- GePb3C3Sn (#25): GGA-PBEsol V/N 20 Å³/atom
- ordered Mg0.5Zn0.5O (#156): GGA-PBEsol V/N 12 Å³/atom
- In5BP6 (#8): DFT-LDA V/N 22 Å³/atom
- TiFeO3 (#161), (0001)-plane biaxial strain: +0.75%: PET-OMat-S (machine-learned potential) V/N 11 Å³/atom [observed: unstrained TiFeO3 (R-3): volume 10.53 Å³/atom (diffraction)]